First-principles data

* Ta2Fe3Co in P63/mmc: MACE-MPA-0 (machine-learned potential) bulk elastic modulus 187 GPa
* tetragonal Ni4PdCo in P4mm, No. 99: DFT (PBEsol) bulk elastic modulus 224 GPa
* cubic Mg2Ca6O in Fm-3m, No. 225: MACE-MPA-0 (machine-learned potential) bulk elastic modulus 28 GPa
* monoclinic Mg2Si3O8 in C2/m, No. 12: DFT (PBEsol) bulk elastic modulus 184 GPa
* Nb6Ag3Hg in Amm2: r2SCAN meta-GGA bulk elastic modulus 150 GPa
* orthorhombic WHfO4 in Cmmm, No. 65: DFT (PBEsol) bulk elastic modulus 251 GPa
* tetragonal CuDySb2 in P4/nmm, No. 129: SevenNet-l3i5 (machine-learned potential) bulk elastic modulus 72 GPa
* orthorhombic Ga2Zn2Hf in Cmcm, No. 63: DFT (PBEsol) bulk elastic modulus 111 GPa
* orthorhombic ordered Na0.75Li0.25S in C222, No. 21: MACE-MPA-0 (machine-learned potential) bulk elastic modulus 28 GPa
* orthorhombic WMo7Ta in Imm2, No. 44: SevenNet-0 (machine-learned potential) bulk elastic modulus 242 GPa
* orthorhombic ordered ZrTe0.5Se1.5 in Pmn2_1, No. 31: PET-OMAD-S+D3(BJ) (machine-learned potential) bulk elastic modulus 40 GPa
* tetragonal Ni2PdCo in I-4m2, No. 119: DFT (PBEsol) bulk elastic modulus 221 GPa
* monoclinic Ga2AgSc2 in C2/m, No. 12: DFT (PBEsol) bulk elastic modulus 91 GPa
* orthorhombic NiInO3 in Pnma, No. 62: DFT (PBEsol) (remark: doubtful) bulk elastic modulus 196 GPa
* trigonal In4Ag2Au3 in P3m1, No. 156: DFT (PBEsol) bulk elastic modulus 84 GPa
* tetragonal NiO in I4/mmm, No. 139: rev-vdW-DF2 (remark: doubtful) bulk elastic modulus 172 GPa; vs experiment: NiO (rhombohedrally distorted rock salt, Fm-3m): bulk modulus 170.4 GPa (single crystal, single-crystal x-ray diffraction under pressure)
* ScCoPt2 in P4/mmm: DFT (PBEsol) bulk elastic modulus 204 GPa
* cubic Nb3Se in Pm-3n, No. 223: r2SCAN meta-GGA bulk elastic modulus 173 GPa
* Ta3VN4 in P-6m2: DFT (PBEsol) bulk elastic modulus 354 GPa
* cubic Zn2AgZr in Fm-3m, No. 225: DFT (PBEsol) bulk elastic modulus 120 GPa
* V8Co in I4/mmm: DFT (PBEsol) bulk elastic modulus 209 GPa
* rhombohedral Cu3Ni2Co2 in R-3m, No. 166: SevenNet-0 (machine-learned potential) bulk elastic modulus 188 GPa
* monoclinic SnZn3Pd4La4 in Pm, No. 6: PET-MAD-S 1.6 (machine-learned potential) bulk elastic modulus 66 GPa
* ZrW4Mo5 in P4/mmm: DFT (PBEsol) bulk elastic modulus 262 GPa